DFT results

Formula & Space group & Method & Remark & Result & experimental value \\
\hline
YFe$_{2}$Co$_{5}$B$_{2}$ (yttrium iron cobalt boride) & Cmmm & DFT (r2SCAN) & the magnetic order is undecided & largest atomic moment 2.99 μB; magnetisation 0.00 T; size of the spin polarisation at Fermi level 0.00 %; lead of parallel spins over the best other order -3 meV per magnetic atom & - \\
AgCu$_{4}$O$_{5}$ (silver copper oxide) & I4/m & r2SCAN+rVV10 & - & largest atomic moment 0.52 μB; magnetisation 0.00 T & - \\
Ni-Pt-Ga compound Ni$_{2}$PtGa & P4/mmm & DFT-PBEsol & - & largest atomic moment 0.29 μB; magnetisation 0.14 T; size of the spin polarisation at Fermi level 38 %; lead of parallel spins over the best other order 6 meV per magnetic atom & - \\
UReB$_{4}$ (uranium rhenium boride) & Pbam & DFT (r2SCAN) & - & largest atomic moment 1.37 μB; magnetisation 0.00 T; size of the spin polarisation at Fermi level 0.00 %; lead of parallel spins over the best other order -30 meV per magnetic atom & - \\
Ti$_{2}$Fe$_{3}$Si (titanium iron silicide) & P6$_{3}$/mmc & DFT (r2SCAN) & - & largest atomic moment 2.14 μB; magnetisation 0.61 T; size of the spin polarisation at Fermi level 34 % & - \\
manganese uranate (MnUO$_{4}$) & Cmmm & r2SCAN+U & - & largest atomic moment 4.13 μB; magnetisation 0.74 T; lead of parallel spins over the best other order 5 meV per magnetic atom & - \\
Ce$_{7}$In$_{3}$O$_{2}$ (cerium indium oxide) & I4/mmm & DFT (r2SCAN) & the magnetic order is undecided & largest atomic moment 1.06 μB; magnetisation 0.00 T; size of the spin polarisation at Fermi level 0.00 %; lead of parallel spins over the best other order -9 meV per magnetic atom & - \\
MnFe$_{2}$Sb$_{2}$(PO$_{4}$)$_{5}$(SO$_{4}$) & P1 & r2SCAN+U & the magnetic order is undecided & largest atomic moment 4.31 μB; magnetisation 0.11 T; lead of parallel spins over the best other order -4 meV per magnetic atom & - \\
Re-Mn-Ir compound ReMnIr$_{2}$ & P4/mmm & DFT (r2SCAN) & - & largest atomic moment 3.75 μB; magnetisation 0.00 T; size of the spin polarisation at Fermi level 0.00 %; lead of parallel spins over the best other order -187.2 meV per magnetic atom & - \\
V3O7 & I4/mmm & DFT (r2SCAN) & the magnetic order is undecided & largest atomic moment 0.82 μB; magnetisation 0.10 T; size of the spin polarisation at Fermi level 89 %; lead of parallel spins over the best other order 1 meV per magnetic atom & - \\
Mg$_{9}$Zn$_{8}$Mn$_{8}$O$_{25}$ (magnesium zinc manganese oxide) & I4/mmm & DFT (r2SCAN) & - & largest atomic moment 4.15 μB; magnetisation 0.00 T; lead of parallel spins over the best other order -72 meV per magnetic atom & - \\
dimanganese arsenide (Mn$_{2}$As) & P4/nmm & DFT (r2SCAN) & the magnetic order is undecided & largest atomic moment 3.99 μB; magnetisation 0.00 T; size of the spin polarisation at Fermi level 0.00 %; lead of parallel spins over the best other order -121 meV per magnetic atom & ordered moment 3.5 μB (for Mn, neutron powder diffraction) \\
Co8Zn3Ge5 & Pm-3m & DFT (r2SCAN) & - & largest atomic moment 0.75 μB; magnetisation 0.32 T; size of the spin polarisation at Fermi level 22 %; lead of parallel spins over the best other order 5 meV per magnetic atom & - \\
CeCmO$_{4}$ & P4/mmm & DFT (r2SCAN) & - & largest atomic moment 5.79 μB; magnetisation 0.00 T; lead of parallel spins over the best other order -14 meV per magnetic atom & - \\
millerite (nickel(II) sulfide) & R3m & DFT (r2SCAN) & - & largest atomic moment 0.57 μB; magnetisation 0.00 T; size of the spin polarisation at Fermi level 0.00 %; lead of parallel spins over the best other order -5 meV per magnetic atom & NiS (phase not stated): ordered moment 1.7 μB (for Ni, antiferromagnetic phase, absolute moment) \\
Y11W12SbO48 & Cm & hybrid DFT (HSE06) & the magnetic order is undecided & largest atomic moment 0.41 μB; magnetisation 0.02 T; lead of parallel spins over the best other order -1 meV per magnetic atom & - \\
Tl$_{4}$TiRu$_{3}$O$_{14}$ (thallium titanium ruthenium oxide) & R-3m & DFT (r2SCAN) & - & largest atomic moment 1.16 μB; magnetisation 0.26 T; size of the spin polarisation at Fermi level 86 %; lead of parallel spins over the best other order 25.1 meV per magnetic atom & - \\
BaSc$_{2}$O (barium scandium oxide) & Pm & DFT (r2SCAN) & the magnetic order is undecided & largest atomic moment 0.20 μB; magnetisation 0.00 T; size of the spin polarisation at Fermi level 0.00 %; lead of parallel spins over the best other order -1 meV per magnetic atom & - \\
Co$_{4}$(H$_{2}$PO$_{3}$)(H$_{3}$PO$_{2}$)(H$_{2}$PO$_{2}$)$_{2}$Cl$_{5}$·3H$_{2}$O & P1 & r2SCAN+U+rVV10 & - & largest atomic moment 2.62 μB; magnetisation 0.00 T; lead of parallel spins over the best other order -4 meV per magnetic atom & - \\
Ag$_{3}$CrGe$_{12}$Te$_{16}$ & R3m & DFT (r2SCAN) & the magnetic order is undecided & largest atomic moment 3.27 μB; magnetisation 0.00 T; size of the spin polarisation at Fermi level 0.00 %; lead of parallel spins over the best other order -1 meV per magnetic atom & - \\
Ba2Y3Ge4 & Pnma & DFT (r2SCAN) & - & largest atomic moment 0.12 μB; magnetisation 0.04 T; size of the spin polarisation at Fermi level 39 % & - \\
ScZrAgGa & F-43m & DFT (r2SCAN) & - & largest atomic moment 0.41 μB; magnetisation 0.17 T; size of the spin polarisation at Fermi level 13 %; lead of parallel spins over the best other order 13 meV per magnetic atom & - \\
Cr-Pt-Ga compound CrPt$_{4}$Ga$_{2}$ & P2/m & DFT (r2SCAN) & - & largest atomic moment 3.25 μB; magnetisation 0.00 T; size of the spin polarisation at Fermi level 0.00 %; lead of parallel spins over the best other order -149 meV per magnetic atom & - \\
Ni-Pd-Pt compound NiPd$_{2}$Pt$_{2}$ & I4/mmm & DFT (r2SCAN) & - & largest atomic moment 1.11 μB; magnetisation 0.37 T; size of the spin polarisation at Fermi level 45 %; lead of parallel spins over the best other order 11 meV per magnetic atom & - \\